kagome-staircase Ni3V2O8: theory against experiment

Density: lab: 4.86 g/cm³ (powder, X-ray density, X-ray and neutron diffraction) | calculated: r²SCAN+U 4.85 g/cm³; DFT-HSE06 4.85 g/cm³; r²SCAN+rVV10 4.98 g/cm³; r²SCAN+U+rVV10 4.9 g/cm³; DFT-r2SCAN 4.93 g/cm³
Band gap: lab: 2.35 eV (Kagome staircase, commensurate antiferromagnetic state, single crystal, 1.6 K, optical absorption); 2.29 eV (Kagome staircase, single crystal, 300 K, optical absorption) | calculated: GW (G0W0 from r²SCAN) 3.27 eV; PBE0 4.82 eV; r²SCAN0 5.35 eV; rev-vdW-DF2 0.85 eV; DFT (LDA) 0.50 eV; DFT-r2SCAN 2.03 eV; DFT-PBE 0.99 eV; DFT-HSE06 3.90 eV; DFT-PBEsol 0.43 eV; vdW-DF-cx 0.81 eV; optB88-vdW 0.95 eV; r²SCAN+U 2.83 eV; BEEF-vdW 1.15 eV; vdW-DF3-opt2 0.84 eV
Volume: lab: 10.70 Å³/atom (diffraction); 10.65 Å³/atom (diffraction); 10.70 Å³/atom (299 K, diffraction); 10.74 Å³/atom (diffraction) | calculated: DFT-r2SCAN 10.53 Å³/atom; DFT (LDA) 9.86 Å³/atom; PBE+U 11.24 Å³/atom; r²SCAN+D3 10.43 Å³/atom; DFT-PBEsol 10.27 Å³/atom; DFT-HSE06 10.68 Å³/atom; HSEsol 10.32 Å³/atom; r²SCAN+U, at 300 K with vibrations 10.81 Å³/atom; r²SCAN+U+rVV10 10.57 Å³/atom; PBE0 10.67 Å³/atom; MS2 10.52 Å³/atom; RPBE 11.21 Å³/atom; DFT-PBE 10.79 Å³/atom; N12 10.3 Å³/atom
Highest zone-center phonon (calculated without LO-TO splitting): lab: 885 cm⁻¹ (orthorhombic Kagome-staircase, powder, 300 K, FTIR transmission) | calculated: PBEsol+U 885 cm⁻¹; r²SCAN+U 891 cm⁻¹
Bulk modulus: lab: 143 GPa (powder, high-pressure X-ray diffraction to 7.6 GPa); 139 GPa (orthorhombic kagome staircase, 300 K, high-pressure synchrotron powder XRD) | calculated: r²SCAN0 151 GPa; PBE+U 122 GPa; vdW-DF-cx 143 GPa; DFT (LDA) 166 GPa; optB86b-vdW 139 GPa; DFT-PBEsol 148 GPa; DFT-PBE 131 GPa; DFT-HSE06 141 GPa; B3LYP 133 GPa; PBE0 142 GPa; vdW-DF3-opt2 140 GPa; HSEsol 153 GPa; DFT-r2SCAN 146 GPa; PET-OMat, Reuss's bound at 300 K, on a structure that the potential relaxed and DFT didn't 119 GPa
Thermal expansion at 300 K: lab: 8 10⁻⁶/K (295 K) | calculated: r²SCAN+U 7.1 10⁻⁶/K